Computed values

When tetragonal Cr₃SnO (space group P4̄m2) is calculated with PET-OMat-S (machine-learned potential) (remark: doubtful), the elastic constant C44 is 33.80 GPa, the highest zone-centre vibration of the computed cell is 361.7 cm⁻¹, the Poisson's ratio (Hill average) is 0.351, the longitudinal speed of sound in a polycrystal is 3.840 km/s, the transverse speed of sound in a polycrystal is 1.842 km/s and the elastic Debye temperature is 242.4 K.
When tetragonal BaSrZr₂O₆ (space group I4̄2m) is calculated with rigid-ion Morse (force field), the elastic constant C44 is 77.80 GPa, the Poisson's ratio (Hill average) is 0.244, the longitudinal speed of sound in a polycrystal is 7.079 km/s, the transverse speed of sound in a polycrystal is 4.121 km/s and the elastic Debye temperature is 558.0 K.
As measured, Cu (Fm-3m) has a C44 of 75.4 GPa (cubic, single crystal, 298 K). We ran rev-vdW-DF2 on Cu (space group Fm-3m) and found that its elastic constant C44 is 78.84 GPa.
We ran MACE-MPA-0 (machine-learned potential) on Ba2TaOsO6 (space group P4/mmm) and found that its elastic constant C44 is 73.42 GPa, its Poisson's ratio (Hill average) is 0.324, its longitudinal speed of sound in a polycrystal is 5.390 km/s, its transverse speed of sound in a polycrystal is 2.753 km/s and its elastic Debye temperature is 381.8 K.
When trigonal SrCdSnH₂ (space group P3m1) is calculated with vdW-DF-cx, the elastic constant C44 is 32.26 GPa.
When trigonal PbSi₃C₄ (space group P3m1) is calculated with PET-OMat-S+D3(BJ) (machine-learned potential), the elastic constant C44 is 98.25 GPa.
When CsCl-type CaHg (space group Pm-3m) is calculated with DFT (PBE), the elastic constant C44 is 25.84 GPa, the Poisson's ratio (Hill average) is 0.267, the longitudinal speed of sound in a polycrystal is 2.934 km/s, the transverse speed of sound in a polycrystal is 1.655 km/s and the elastic Debye temperature is 181.7 K.
When Cu4HfS4 (space group I-42m) is calculated with PET-OMAD-S (machine-learned potential), the elastic constant C44 is 33.38 GPa, the Poisson's ratio (Hill average) is 0.317, the longitudinal speed of sound in a polycrystal is 4.742 km/s, the transverse speed of sound in a polycrystal is 2.454 km/s and the elastic Debye temperature is 314.2 K.
When trigonal Ga₄Al₂P₃As₃ (space group P3m1) is calculated with GFN1-xTB (tight binding), the elastic constant C44 is 24.06 GPa, the Poisson's ratio (Hill average) is 0.274, the Vickers hardness (empirical estimate) is 4.715 GPa, the longitudinal speed of sound in a polycrystal is 5.021 km/s, the transverse speed of sound in a polycrystal is 2.803 km/s and the elastic Debye temperature is 328.4 K.
When hexagonal GaAl₅N₆ (space group P6̄m2) is calculated with PET-OMat-S (machine-learned potential), the elastic constant C44 is 170.9 GPa, the Poisson's ratio (Hill average) is 0.256, the longitudinal speed of sound in a polycrystal is 9.206 km/s, the transverse speed of sound in a polycrystal is 5.273 km/s and the elastic Debye temperature is 803.9 K.
We ran SevenNet-0 (machine-learned potential) on tetragonal BaLaCu₂O₆ (space group P4/mmm) and found that its elastic constant C44 is 58.57 GPa.
Experimentally, InSb (F-43m) has a Poisson's ratio of 0.298 (isotropic average of measured elastic constants), a microindentation hardness of 225 kgf/mm², a longitudinal speed of sound of 3.66 km/s (298 K) and a transverse speed of sound of 1.91 km/s (293 K). Experimentally, InSb (zincblende, F-43m) has a Debye temperature of 200 K (from elastic constants). We ran DFT (PBEsol) on wurtzite InSb (remark: doubtful) and found that its elastic constant C44 is 15.96 GPa, its Poisson's ratio (Hill average) is 0.314, its Vickers hardness (empirical estimate) is 2.755 GPa, its longitudinal speed of sound in a polycrystal is 3.441 km/s, its transverse speed of sound in a polycrystal is 1.794 km/s and its elastic Debye temperature is 183.3 K.
We ran PET-MAD-S 1.6 (machine-learned potential) on tetragonal ordered Sc₀.₅In₀.₅N (space group P4/mmm) and found that its elastic constant C44 is 134.7 GPa, its Poisson's ratio (Hill average) is 0.236, its longitudinal speed of sound in a polycrystal is 7.469 km/s, its transverse speed of sound in a polycrystal is 4.390 km/s and its elastic Debye temperature is 633.1 K.
We ran PET-OMat-S (machine-learned potential) on tetragonal Ti₂NbCN₂ (space group I4mm) and found that its elastic constant C44 is 137.6 GPa, its Poisson's ratio (Hill average) is 0.244, its longitudinal speed of sound in a polycrystal is 8.822 km/s, its transverse speed of sound in a polycrystal is 5.135 km/s and its elastic Debye temperature is 778.0 K.
When trigonal Hf₂ZrCN₂ (space group P3̄m1) is calculated with PET-OMat-S (machine-learned potential), the elastic constant C44 is 165.2 GPa, the Poisson's ratio (Hill average) is 0.242, the longitudinal speed of sound in a polycrystal is 6.286 km/s, the transverse speed of sound in a polycrystal is 3.668 km/s and the elastic Debye temperature is 527.3 K.
We ran PET-MAD-S 1.6 (machine-learned potential) on rhombohedral Zn₂Cd₂SeTe₃ (space group R3m) and found that its elastic constant C44 is 15.07 GPa, its Poisson's ratio (Hill average) is 0.320, its longitudinal speed of sound in a polycrystal is 3.479 km/s, its transverse speed of sound in a polycrystal is 1.791 km/s and its elastic Debye temperature is 191.8 K.
Measurements on Mg3Bi2 (P-3m1) find a longitudinal speed of sound of 3.12 km/s (polycrystal, resonant ultrasound spectroscopy), a transverse speed of sound of 1.52 km/s and a Debye temperature of 175 K (single crystal, calorimetric, T^3 term of low-temperature heat capacity). When α-Mg3Bi2 (space group P-3m1) is calculated with PET-OMat-S (machine-learned potential), the elastic constant C44 is 13.55 GPa, the Poisson's ratio (Hill average) is 0.355, the longitudinal speed of sound in a polycrystal is 3.112 km/s, the transverse speed of sound in a polycrystal is 1.475 km/s and the elastic Debye temperature is 161.5 K.
We ran MACE-MPA-0 (machine-learned potential) on rhombohedral BiIn₃O₆ (space group R3) and found that its elastic constant C44 is 52.12 GPa, its Poisson's ratio (Hill average) is 0.330, its longitudinal speed of sound in a polycrystal is 5.100 km/s, its transverse speed of sound in a polycrystal is 2.567 km/s and its elastic Debye temperature is 354.9 K.
We ran MACE-MPA-0 (machine-learned potential) on ZnFeO2 (space group P4/mmm) and found that its elastic constant C44 is 48.51 GPa, its Poisson's ratio (Hill average) is 0.395, its longitudinal speed of sound in a polycrystal is 5.758 km/s, its transverse speed of sound in a polycrystal is 2.399 km/s and its elastic Debye temperature is 367.6 K.
We ran PET-OMat-S (machine-learned potential) on trigonal Sc₃Al₂InN₆ (space group P31m) and found that its elastic constant C44 is 70.71 GPa, its Poisson's ratio (Hill average) is 0.315, its longitudinal speed of sound in a polycrystal is 7.517 km/s, its transverse speed of sound in a polycrystal is 3.903 km/s and its elastic Debye temperature is 548.5 K.
We ran DFT (PBEsol) on tetragonal Cs₂NiO₂ (space group I4/mmm) (on the lattice of Rb2NiO2) and found that its elastic constant C44 is 6.20 GPa, its largest spin moment on one atom is 1.161 μB and its Poisson's ratio (Hill average) is 0.394.
We ran PET-OMat-S (machine-learned potential) on rhombohedral LuSmTe₂ (space group R3̄m) and found that its elastic constant C44 is 49.50 GPa, its Poisson's ratio (Hill average) is 0.338, its longitudinal speed of sound in a polycrystal is 3.318 km/s, its transverse speed of sound in a polycrystal is 1.643 km/s and its elastic Debye temperature is 178.2 K.
When rhombohedral ordered In₀.₂Ga₀.₈As (space group R3m) is calculated with MACE-MPA-0 (machine-learned potential), the elastic constant C44 is 23.48 GPa, the Poisson's ratio (Hill average) is 0.297, the Vickers hardness (empirical estimate) is 4.069 GPa, the longitudinal speed of sound in a polycrystal is 4.269 km/s, the transverse speed of sound in a polycrystal is 2.292 km/s and the elastic Debye temperature is 261.0 K.
When trigonal TiW₅N₆ (space group P3̄1m) is calculated with PET-OMat-S (machine-learned potential), the elastic constant C44 is 289.4 GPa.
We ran DFT (PBE) on hexagonal WSi₂ and found that its elastic constant C44 is 138.2 GPa.
We ran DFT (LDA) on rhombohedral BiAsSTe₂ (space group R3m) and found that its elastic constant C44 is 25.23 GPa and its Poisson's ratio (Hill average) is 0.241.
We ran PET-OMat-S (machine-learned potential) on tetragonal Mn₃FePt₁₂ (space group P4/mmm) and found that its elastic constant C44 is 99.65 GPa.
When trigonal ordered ZnSe₀.₅Te₀.₅ (space group P3m1) is calculated with Stillinger-Weber (force field), the elastic constant C44 is 28.31 GPa, the Poisson's ratio (Hill average) is 0.316, the longitudinal speed of sound in a polycrystal is 4.724 km/s, the transverse speed of sound in a polycrystal is 2.449 km/s and the elastic Debye temperature is 276.7 K.
As measured, unstrained Ag2O (Pn-3m) has a Debye temperature of 90 K. We ran PET-OMat-S (machine-learned potential) on trigonal Ag₂O (space group P3̄m1) (on the lattice of Ag2F) and found that its elastic constant C44 is 13.99 GPa, its Poisson's ratio (Hill average) is 0.319, its longitudinal speed of sound in a polycrystal is 3.134 km/s, its transverse speed of sound in a polycrystal is 1.615 km/s and its elastic Debye temperature is 216.1 K.
When tetragonal ZrMoN₂ (space group P4/mmm) is calculated with MACE-MPA-0 (machine-learned potential), the elastic constant C44 is 57.44 GPa, the Poisson's ratio (Hill average) is 0.354, the longitudinal speed of sound in a polycrystal is 7.154 km/s, the transverse speed of sound in a polycrystal is 3.399 km/s and the elastic Debye temperature is 507.2 K.
When Sr2NiOsO6 (space group P4/mmm) is calculated with PET-OMat-S (machine-learned potential), the elastic constant C44 is 64.55 GPa.
When Cd2SSe (space group R-3m) is calculated with MACE-MPA-0 (machine-learned potential), the elastic constant C44 is 29.75 GPa, the Poisson's ratio (Hill average) is 0.307, the longitudinal speed of sound in a polycrystal is 4.015 km/s, the transverse speed of sound in a polycrystal is 2.118 km/s and the elastic Debye temperature is 250.6 K.